{"formula": "Ba6S4Sb", "sg": "No. 63", "xc": "r2SCAN+rVV10", "atomic volume [Å^3/atom]": 36.1}
{"formula": "CsLiTlSb", "sg": "R3m", "xc": "r2SCAN+rVV10", "Bader volume averaged over Cs sites [Å³]": 42.9, "Bader volume averaged over Li sites [Å³]": 4.3, "Bader volume averaged over Tl sites [Å³]": 39.8, "Bader volume averaged over Sb sites [Å³]": 53.4}
{"formula": "CuIrPtZr", "sg": "No. 47", "xc": "r2SCAN", "C_abs/V of a small sphere in water (400–700 nm) [μm²/μm³]": 7.2, "C_abs/V of a small sphere in water (700–1350 nm) [μm²/μm³]": 2.0}
{"formula": "CoCu2GdO7Ra2", "sg": "No. 47", "xc": "r2SCAN+U", "energy above the ground-state hull [meV atom⁻¹]": 26, "ρ_calc [g/cc]": 8.20}
{"formula": "CrHO5P", "sg": "No. 2", "xc": "r2SCAN+U", "electron occupation of the 3d subshell per chromium atom": 3.9, "DOS-weighted average of E − EF over occupied Cr 3d states [eV]": -3.41, "electron occupation of the 1s subshell per hydrogen atom": 0.3, "DOS-weighted average of E − EF over occupied H 1s states [eV]": -6.64, "electron occupation of the 3p subshell per phosphorus atom": 1.0, "DOS-weighted average of E − EF over occupied P 3p states [eV]": -5.71}
{"formula": "La4Au2N", "sg": "Cmce", "xc": "r2SCAN", "ħω_p [eV]": 2.46, "rms electron group velocity at EF [×10⁵ m/s]": 3.11, "ρ0λ product [×10⁻¹⁶ Ω m²]": 27.5, "minimum plasma frequency [eV]": 1.29, "max. plasma freq. [eV]": 3.10, "electrical resistivity times electron mean free path (ρ·λ) for transport along the best axis [×10⁻¹⁶ Ω m²]": 17.8}
{"formula": "Ga4Ni3Ru", "sg": "No. 123", "xc": "r2SCAN", "Bader volume averaged over Ni sites [Å³]": 12.2, "Bader volume averaged over Ru sites [Å³]": 16.0, "Bader volume averaged over Ga sites [Å³]": 11.6}
{"formula": "Ca3F2O12Ta4", "sg": "No. 166", "xc": "r2SCAN shifted to the HSE06 gap", "static index of refraction (electronic only)": 1.96, "high-frequency dielectric constant": 3.83, "optical constant n at 589 nm": 2.00, "Δn (long-wavelength limit)": 0.051, "double refraction for 589 nm light": 0.058, "Abbe's number": 31}
{"formula": "Bi4LiNb3O14", "sg": "No. 15", "xc": "r2SCAN", "atomic volume [Å^3/atom]": 13.7, "experiment": "volume 13.56 Å³/atom (293 K, diffraction)"}
{"formula": "AlMo2Sc", "sg": "No. 99", "xc": "r2SCAN", "interband part of Im ε(ω) at a photon energy of 0.5 eV": 21, "interband part of Im ε(ω) at a photon energy of 0.75 eV": 28, "interband part of Im ε(ω) at a photon energy of 1 eV": 37, "interband part of Im ε(ω) at a photon energy of 1.25 eV": 31, "interband part of Im ε(ω) at a photon energy of 1.5 eV": 32, "interband part of Im ε(ω) at a photon energy of 2 eV": 32}
{"formula": "Au14MnZn", "sg": "No. 38", "xc": "r2SCAN", "Bader volume averaged over Mn sites [Å³]": 11.3, "Bader volume averaged over Au sites [Å³]": 18.0, "Bader volume averaged over Zn sites [Å³]": 12.0}
{"formula": "Br3Ce2N", "sg": "No. 88", "xc": "r2SCAN+U", "electron occupation of the 4p subshell per bromine atom": 5.4, "band center ε_4p − E_VBM of occupied Br states [eV]": -3.57}